DFT results

1T-SnSSe, (0001) plane strained biaxially by -1.6% by HSE06@PBE => theoretical band gap 1.35 eV [expt.: SnSSe (alloy, P-3m1): band gap = 1.59 eV (nanostructure, diffuse reflectance)]
Al<sub>8</sub>SrBa (No. 65), -1.6% axial strain in the [100] direction by SevenNet-0 (machine-learned potential) => lowest optical phonon at the zone centre (negative if imaginary) 41.75 cm⁻¹
Mo<sub>2</sub>NbTi (No. 44), (001) plane strained biaxially by -2.25% by SevenNet-0 (machine-learned potential) => energy relative to the unstrained cell 9.786 meV/atom, mean in-plane stress, positive in tension -4.295 GPa
InZnPdCo (No. 216), at a pressure of 4 GPa by r2SCAN+rVV10 => density of states at the Fermi level 0.431 states/eV per atom, mean Fermi velocity 7.511 10⁵ m/s, spin polarisation near the Fermi level -36.57 %, largest spin moment on one atom 1.882 μB
Ti<sub>3</sub>Sr<sub>2</sub>BaO<sub>9</sub> (No. 164), +2% biaxial strain in (0001), no Poisson relaxation by PBE => mean electron mass 0.61 electron masses
Pb3HfTi2O9 (P4mm) by SevenNet-l3i5 (machine-learned potential) (remark: doubtful: it relaxed to a cell whose proportions differ from the given one's by over 8%) => elastic constant C44 21.04 GPa
Hf<sub>2</sub>CdMgO<sub>6</sub> (No. 146) by PBE => hole mass (harmonic mean over directions) 1.549 m_e
anatase titanium dioxide by PBE (remark: doubtful: it includes the strain energy of another functional's geometry) => energy relative to the P21/c structure -65.34 meV/atom